| formula | space group | case | method | remark | result | expt. |
|---|---|---|---|---|---|---|
| CaIn<sub>2</sub>Se<sub>4</sub> | P-42m, tetragonal | - | PET-OMat-S (machine-learned potential) | - | bulk modulus 25 GPa | - |
| Cs<sub>4</sub>TaV<sub>3</sub>N<sub>8</sub> | P-4m2, tetragonal | - | MACE-MPA-0 (machine-learned potential) | - | lowest optical phonon at the zone centre (negative if imaginary) 33.63 cm⁻¹ | - |
| CaPuO4 | R-3m | - | M06-SX | - | largest spin moment on one atom 3.162 μB | - |
| SrCrO<sub>2</sub> | P4/mmm, tetragonal | in the unit cell of SrCuO<sub>2</sub> | PBEsol+DMFT | - | largest lasting moment of a d shell in the paramagnet 3.783 μB; largest instantaneous moment of a d shell 3.863 μB | - |
| PbTe (lead telluride) | P6<sub>3</sub>/mmc, hexagonal | +2% axial strain along [0001] at fixed cross-section | DFT-PBEsol | - | onset of strong absorption (10 per μm) 1.410 eV; reflectance at 589 nm 62.73 %; refractive index at 589 nm 4.870; extinction coefficient at 589 nm 4.220; refractive index at 193 nm 0.540; extinction coefficient at 193 nm 1.825 | unstrained PbTe (Fm-3m): refractive index 5.5 (infrared, over 3.5-40 um) |
| Cs2TeI6 | Fm-3m | - | DFT (r2SCAN) | without LO-TO splitting | top optical phonon 156 cm-1 | - |
| Co<sub>3</sub>Ni<sub>2</sub>GeSi<sub>4</sub> | Amm2, orthorhombic | - | DFT-PBEsol | - | volume 10.9 Å³/atom | - |
| Mg<sub>5</sub>NiIn | P4/mmm, tetragonal | - | TPSS | - | volume 20.5 Å³/atom | - |
| V3Cu | Pm-3m | - | DFT (r2SCAN) | - | density 6.954 g/cm³; mean distance to the nearest neighbour 2.634 Å; lattice constant a 3.725 Å; mean distance from the Cu site to its 12 nearest neighbours 2.634 Å | - |
| SiSb<sub>4</sub>Se<sub>7</sub> | P-3m1, trigonal | in the unit cell of SiSb<sub>4</sub>Te<sub>7</sub> | r²SCAN+rVV10 | - | elastic constant C11 50.98 GPa; elastic constant C12 5.97 GPa; elastic constant C13 -5.49 GPa; elastic constant C33 -7.81 GPa; elastic constant C44 2.47 GPa | - |
| RePd<sub>5</sub> | Cmmm, orthorhombic | -2.4% isotropic strain within the (001) plane | hybrid DFT (HSE06) | - | volume 14.3 Å³/atom | - |
| Ge<sub>3</sub>SSe<sub>3</sub>Te<sub>2</sub> | P3m1, trigonal | - | r²SCAN+D3(BJ) | - | energy of formation -0.08 eV/atom | - |
| Rb<sub>2</sub>CuNiCl<sub>6</sub> | P-3m1, trigonal | +1% isotropic strain within the (0001) plane | DFT-PBEsol | doubtful: the average over energy may be far from the value at the Fermi level itself, and can even change the other way | density of states within about 0.2 eV of the Fermi level 0.764 states/eV per atom | - |
| Rb<sub>2</sub>MnFeC<sub>6</sub>N<sub>6</sub> | Fm-3m, cubic | - | DFT-PBEsol | - | density of states within about 0.4 eV of the Fermi level 0.265 states/eV per atom; spin polarisation near the Fermi level -91.12 %; largest spin moment on one atom 0.801 μB | - |
| Sc<sub>2</sub>Ru<sub>4</sub>GaTl | P4/mmm, tetragonal | - | WC | - | density of states within about 0.2 eV of the Fermi level 1.230 states/eV per atom | - |
| In<sub>2</sub>VAsO<sub>8</sub> | I-4, tetragonal | - | TASK | - | hole mass (harmonic mean over directions) 1.991 m_e; median energy of the optical transitions 7.762 eV | - |
| V<sub>2</sub>Pd<sub>3</sub>Pt<sub>3</sub> | Pmmm, orthorhombic | in the unit cell of Nb<sub>2</sub>Pd<sub>3</sub>Pt<sub>3</sub> | DFT (r2SCAN) | - | net moment 0.30 μB/atom | - |
| K4Co7O16 | P21 | - | DFT-PBEsol | - | elastic Debye temperature 378.8 K | - |
| Fe<sub>6</sub>InGa<sub>3</sub>Al<sub>2</sub> | Cm, monoclinic | - | DFT (r2SCAN) | doubtful | energy of formation -0.01 eV/atom | - |
| HfNi3 | Pmmn | - | r²SCAN+rVV10 | - | energy of formation -0.44 eV/atom | HfNi3 (P63/mmc): formation enthalpy -200 kJ/mol |
| PF<sub>3</sub> (phosphorus trifluoride) | Ama2, orthorhombic | ε<sub>biax</sub> = +1.5% in the (100) plane, all other strains zero | HSE06+D3 | - | mean electron mass 1.78 m_e | - |
| K<sub>5</sub>AgAs<sub>2</sub> | R-3m, rhombohedral | - | PET-OMat-S+D3(BJ) (machine-learned potential) | - | shear modulus (Hill average) 9.10 GPa; Young's modulus (Hill average) 23.72 GPa; elastic constant C11 36.72 GPa; elastic constant C12 17.10 GPa; elastic constant C13 5.69 GPa; elastic constant C33 49.97 GPa | - |
| Kr (krypton) | Fm-3m, cubic | +1% isotropic strain within the (111) plane | PBEsol+D3(BJ)+SOC | doubtful | hole mass (harmonic mean over directions) 2.641 m_e | - |
| C4H6O | C2/c | - | HSE06+D3(BJ) | - | lowest optical phonon at the zone centre (negative if imaginary) 41.47 cm⁻¹ | - |
| W<sub>3</sub>MoO<sub>12</sub> | I4mm, tetragonal | under 12 GPa pressure | DFT-PBEsol | doubtful | hole mass (harmonic mean over directions) 1.599 m_e | - |
| MnNi<sub>2</sub> | C2/m, monoclinic | - | PBEsol+DMFT | - | calculated band gap 0.00 eV | - |
| MnFe | P-6m2, hexagonal | P-6m2 ordering, 64% unlike pairs | DFT (r2SCAN) | - | density 6.818 g/cm³; mean distance to the nearest neighbour 2.493 Å; lattice constant a 4.281 Å; lattice constant c 5.099 Å | - |
| A15 trichromium silicide | - | +2% isotropic strain within the (001) plane | AM05 | - | volume 11.3 Å³/atom | unstrained Cr3Si (Pm-3n): volume 11.81 Å³/atom (diffraction) |
| As<sub>2</sub>S<sub>2</sub>Se | R3m, rhombohedral | ε<sub>biax</sub> = +1% in the (0001) plane, all other strains zero | rev-vdW-DF2 | doubtful | hole mass (harmonic mean over directions) 0.369 m_e | - |
| ScSb | Pm-3m | - | rSCAN | - | calculated band gap 0.00 eV | - |
| L12-ordered CoPt<sub>3</sub> | - | parallel (FM) spin order | DFT (r2SCAN) | - | calculated band gap 0.00 eV | - |
| CsZn4P3 | R-3m | - | TASK | - | calculated band gap 0.90 eV | - |